Simulation summary

Crystal	Symmetry	System	Functional	Remark	Result	expt.
TiSiC2	P63mc	-	MACE-MPA-0 (machine-learned potential)	-	frequency of the lowest Γ-point optical mode (negative values denote imaginary frequencies) 116.2 cm-1	-
orthorhombic As1 In3 P2	C222, orthorhombic	-	DFT (PBEsol)	-	G_VRH 30.27 GPa; VRH Young's modulus 78.27 GPa; ν_H 0.293; empirical Vickers hardness estimate 4.571 GPa; longitudinal acoustic velocity (polycrystalline average) 4.514 km s⁻¹	-
RbBa2TaO5	Immm	-	DFT (PBEsol)	doubtful: two programs disagree under PBEsol	average electron effective mass 1.53 mₑ	-
tetragonal C3 N1 Nb4	P4/mmm, tetragonal	-	PET-MAD-S 1.6 (machine-learned potential)	-	formation energy from the elements -0.8 eV per atom	-
AuAlS2	P42/m	-	MACE-MPA-0 (machine-learned potential)	-	c44 6.40 GPa; ν_H 0.174; longitudinal acoustic velocity (polycrystalline average) 1.953 km s⁻¹; transverse elastic wave velocity in the polycrystal 1.227 km s⁻¹; Debye temperature derived from elastic moduli 132.6 K	-
GdScO3	Pnma	-3% uniaxial strain along [001], other dimensions held	BEEF-vdW	-	magnetic moment 1.4 μB per atom	-
rhombohedral Ge1 Mg2 O6 Ti1	R3, rhombohedral	-	DFT (PBEsol)	-	static dielectric constant κ 15	-
Bi5SbAs3Se3	Cm	-	MACE-MPA-0 (machine-learned potential)	doubtful: it relaxed to a cell whose proportions differ from the given one's by over 8%	formation energy from the elements -0.1 eV per atom	-
hexagonal Cl2 I1 Rb1	P6_3/mmc, hexagonal	-	GAM	-	directionally averaged hole effective mass (harmonic mean) 2.194 mₑ; c11 10.37 GPa; c12 8.05 GPa; c13 10.59 GPa; c33 21.21 GPa	-
trigonal Cd1 Pb1 S3 Sn1	P3m1, trigonal	(0001) biaxial strain, ε = -1.5%	SevenNet-0 (machine-learned potential)	without LO-TO splitting	top zone-centre optical mode 252 cm-1	-
orthorhombic Cr1 Cu1 O2	Cmcm, orthorhombic	[100] axis strained uniaxially by +3%	r2SCAN meta-GGA	-	magnetic moment 0.0 μB per atom	-
tetragonal Ir1 Ni1 Rh1 W1	I-4m2, tetragonal	-	DFT (PBEsol)	-	bulk modulus 323 GPa	-
TiPd2	I4/mmm	-1% uniaxial strain along [001]	PET-MAD-S 1.6 (machine-learned potential)	without LO-TO splitting	top zone-centre optical mode 217 cm-1	-
tetragonal Al1 Mo1 W4	P4/mmm, tetragonal	-	HISS	-	volume per atom 15 Å³/atom	-
monoclinic Bi1 O8 Sb3	C2, monoclinic	-	r2SCAN meta-GGA	-	shortest bond length from O to its first coordination sphere 1.977 angstrom; longest O–neighbour distance in the first coordination sphere 2.206 angstrom	-
ScNbO4	I41/a	-	MACE-MPA-0 (machine-learned potential)	-	volume per atom 11 Å³/atom	-
tetragonal Ni3 W1	I4/mmm, tetragonal	-	DFT-LDA	-	near-Fermi-level density of states (DOS, window half-width ≈ 0.2 eV) 0.685 states/eV per atom; mean Fermi speed 3.136 10⁵ m/s	-
tetragonal Cs1 Mn1 Na1 Te2	I-4m2, tetragonal	-	DFT (PBEsol)	-	frequency of the highest optical mode at Γ in the computed cell 241.0 cm-1; maximum site-projected spin moment 4.467 μ_B	-
paraelectric BaAl2O4	-	[1-100] axis strained uniaxially by +0.75%	HSE06 hybrid DFT	-	calculated lowest direct band-gap energy E_dir 5.739 eV; energy relative to the unstrained structure 0.298 meV/atom; uniaxial stress (+ tensile, − compressive) 0.853 GPa	BaAl2O4 (P63): optical gap = 6.5 eV (roughly, at 10 K, by ultraviolet excitation spectroscopy, on a powder)
monoclinic As1 Au1 Te4	C2/m, monoclinic	-	DFT (PBEsol)	-	formation energy from the elements 0.0 eV per atom	-
tetragonal Al1 Ca1 Rh1 Si2	I-4m2, tetragonal	-	DFT-LDA	-	near-Fermi-level density of states (DOS, window half-width ≈ 0.2 eV) 0.317 states/eV per atom	-
Sc4NiCu3	P4/mmm	-	optB86b-vdW	-	formation energy from the elements -0.4 eV per atom	-
tetragonal Mn2 Sc1 Si2	I4/mmm, tetragonal	using the DyMn2Si2 cell parameters	TM	-	magnetic moment 0.8 μB per atom	-
monoclinic Ga1 S2 Sb3 Se2 Te2	Cm, monoclinic	-	r2SCAN+D3(BJ)	doubtful	static dielectric constant κ 48	-